First-principles data

Hf5Pd in Cmmm, [100] axis strained uniaxially by -0.5%; vdW-DF2; electronic density of states near the Fermi level (within about 0.2 eV) 1.356 states/eV per atom; ΔE vs. the undeformed cell 0.142 meV atom⁻¹; σ_uniaxial (tensile > 0) -0.514 GPa
YPt2Sn in P63/mmc, [1-100] axis strained uniaxially by +3%; WC; electronic density of states near the Fermi level (within about 0.2 eV) 0.459 states/eV per atom
Ni3Ag2In in C2, under 10 GPa; HSE; electronic density of states near the Fermi level (within about 0.2 eV) 0.368 states/eV per atom
Ga5N2PSb2 in R3m, under 2.5 GPa; GGA-PBEsol; electronic density of states near the Fermi level (within about 0.2 eV) 0.210 states/eV per atom
B2 CoGa in Pm-3m, at 15 GPa; GGA-PBEsol; electronic density of states near the Fermi level (within about 0.2 eV) 0.637 states/eV per atom; average band velocity magnitude at EF 2.814 10⁵ m/s
In3PAs2 in Immm; GGA-PBEsol; electronic density of states near the Fermi level (within about 0.2 eV) 0.544 states/eV per atom
MgSc2Rh in P4/mmm; LDA; electronic density of states near the Fermi level (within about 0.2 eV) 0.822 states/eV per atom
Rh4Ga3Ge in R3; GGA-PBEsol; electronic density of states near the Fermi level (within about 0.2 eV) 0.555 states/eV per atom
Ru2Ni2Cu2AlGa in P4mm; LDA; electronic density of states near the Fermi level (within about 0.2 eV) 0.989 states/eV per atom
TcPt3O6 in Cmmm, +1.5% biaxial strain in the (010) plane; r²SCAN; electronic density of states near the Fermi level (within about 0.2 eV) 0.297 states/eV per atom; ΔE vs. the undeformed cell 6.219 meV atom⁻¹; average in-plane normal stress (+ tensile, − compressive) 5.936 GPa
stannite-type copper manganese tin sulfide; SCAN; electronic density of states near the Fermi level (within about 0.2 eV) 0.056 states/eV per atom; DOS spin polarization near EF 35.11 %; highest spin moment of any atom 4.234 Bohr magnetons; vs experiment: ordered moment 4.28 μB (for Mn, at 2 K, by neutron diffraction, on a single crystal)
GaBi in I4/m, at 4 GPa; r²SCAN; electronic density of states near the Fermi level (within about 0.2 eV) 0.439 states/eV per atom
YCo3B2 in P6/mmm; LDA; electronic density of states near the Fermi level (within about 0.2 eV) 0.531 states/eV per atom
V2RhCo in P4/mmm, with the lattice vectors of V2RhPt; SCAN+rVV10; electronic density of states near the Fermi level (within about 0.2 eV) 1.229 states/eV per atom; average band velocity magnitude at EF 3.275 10⁵ m/s
Pd3In in Pm-3m; rSCAN; electronic density of states near the Fermi level (within about 0.2 eV) 0.752 states/eV per atom; average band velocity magnitude at EF 3.693 10⁵ m/s
Fe2NiAl2B2 in Cmmm; GGA-PBEsol; electronic density of states near the Fermi level (within about 0.2 eV) 0.497 states/eV per atom; DOS spin polarization near EF -9.67 %; highest spin moment of any atom 0.956 Bohr magnetons
ErSeI in Pmmn, under biaxial strain of +0.5% in the (001) plane; rVV10+SOC (remark: not the ground state); electronic density of states near the Fermi level (within about 0.2 eV) 1.138 states/eV per atom; highest spin moment of any atom 2.542 Bohr magnetons; maximum absolute local orbital moment 1.850 Bohr magnetons
silver(II) fluoride (AgF2) in Immm; r2SCAN+rVV10; electronic density of states near the Fermi level (within about 0.2 eV) 0.496 states/eV per atom; average band velocity magnitude at EF 2.266 10⁵ m/s
Pt5Pd in P4/mmm; HISS; electronic density of states near the Fermi level (within about 0.2 eV) 0.945 states/eV per atom
CoPd4Al5 in P4/mmm; WC; electronic density of states near the Fermi level (within about 0.2 eV) 0.349 states/eV per atom; DOS spin polarization near EF 0.53 %; highest spin moment of any atom 0.633 Bohr magnetons
PtCo2CuRuAl5 in Cm, +3% uniaxial strain along [010], other dimensions held; GGA-PBEsol; electronic density of states near the Fermi level (within about 0.2 eV) 0.637 states/eV per atom; ΔE vs. the undeformed cell 10.04 meV atom⁻¹; σ_uniaxial (tensile > 0) 7.636 GPa
hexagonal titanium diboride, +1.12% [1-100]/[11-20] shear strain; rVV10; electronic density of states near the Fermi level (within about 0.2 eV) 0.138 states/eV per atom; ΔE vs. the undeformed cell 0.973 meV atom⁻¹; shear stress 3.238 GPa
Ni3CuAl2 in P3m1, under biaxial strain of +1.2% in the (11-20) plane; MS-PBEl; electronic density of states near the Fermi level (within about 0.2 eV) 0.720 states/eV per atom
cobalt mononitride (CoN) in P63mc; LDA; electronic density of states near the Fermi level (within about 0.2 eV) 0.670 states/eV per atom; average band velocity magnitude at EF 4.299 10⁵ m/s
TiCrP in P-62m; r²SCAN; electronic density of states near the Fermi level (within about 0.2 eV) 0.513 states/eV per atom
UPdGa in P-62m; optB86b-vdW; electronic density of states near the Fermi level (within about 0.2 eV) 1.749 states/eV per atom; DOS spin polarization near EF 68.13 %; highest spin moment of any atom 1.973 Bohr magnetons
Heusler NbCo2Al; SOGGA; electronic density of states near the Fermi level (within about 0.2 eV) 0.362 states/eV per atom; average band velocity magnitude at EF 3.030 10⁵ m/s; DOS spin polarization near EF 46.83 %; highest spin moment of any atom 0.999 Bohr magnetons; vs experiment: ordered moment 0.67 μB (for Co)
Al2Co5Ni in I4/mmm, with the lattice vectors of Fe2Co5Ni; BEEF-vdW; electronic density of states near the Fermi level (within about 0.2 eV) 1.279 states/eV per atom; DOS spin polarization near EF -81.85 %; highest spin moment of any atom 1.346 Bohr magnetons
Mg3GaSn4 in Pmmm, under biaxial strain of -0.5% in the (001) plane; GGA-PBEsol; electronic density of states near the Fermi level (within about 0.2 eV) 0.435 states/eV per atom; ΔE vs. the undeformed cell 0.442 meV atom⁻¹; average in-plane normal stress (+ tensile, − compressive) -0.417 GPa
Co2Cu4AgTi in Pmm2; r²SCAN; electronic density of states near the Fermi level (within about 0.2 eV) 0.592 states/eV per atom; DOS spin polarization near EF -27.31 %; highest spin moment of any atom 1.726 Bohr magnetons
CaPdCu in Imma; HISS; electronic density of states near the Fermi level (within about 0.2 eV) 0.239 states/eV per atom
isoferroplatinum (FePt3), under biaxial strain of -1.6% in the (001) plane; LDA (remark: not the ground state); electronic density of states near the Fermi level (within about 0.2 eV) 1.278 states/eV per atom; average band velocity magnitude at EF 3.019 10⁵ m/s; DOS spin polarization near EF -41.17 %; highest spin moment of any atom 2.956 Bohr magnetons; MAE (positive for easy axis) 0.170 meV atom⁻¹; uniaxial magnetocrystalline anisotropy constant Ku (positive for easy axis) 1.979 MJ/m³; vs experiment: FePt3 (chemically disordered, Fm-3m): magnetic anisotropy constant 0.006 MJ/m³ (film, uniaxial Ku, disordered by ion irradiation); unstrained FePt3 (Pm-3m): ordered moment 3.3 μB (for Fe, neutron diffraction)